Calculations on V2Os in P-3m1, trigonal with PBEsol yield a volume of 13 Å³ per atom.

With PET-OMAD-S+D3(BJ) (machine-learned potential), we obtain for Ca5Se4Te in I4/m, tetragonal (biaxially strained by -3% in the (001) plane) a volume of 24 Å³ per atom.

With Stillinger-Weber (force field), we obtain for HgTe in F-43m, cubic (biaxially strained by +2.4% in the (001) plane) a volume of 34 Å³ per atom. In the lab, unstrained HgTe (F-43m) shows a volume of 33.70 Å³/atom (diffraction).

Calculations on Sr3BaO4 in Pm-3m, cubic with HSE06 yield a volume of 18 Å³ per atom.

Calculations on Al3NPAs in Imm2 with PET-OMat-S (machine-learned potential) yield a volume of 17 Å³ per atom.

With HSE06, we obtain for TaWMoRh in P4mm a volume of 16 Å³ per atom.

Calculations on PdTeO3 in P21/m, monoclinic (biaxially strained by -0.5% in the (001) plane) with r²SCAN+rVV10 yield a volume of 15 Å³ per atom.

With MS1, we obtain for CdZn3S4 in Amm2, orthorhombic (biaxially strained by -1.6% in the (001) plane) a volume of 21 Å³ per atom.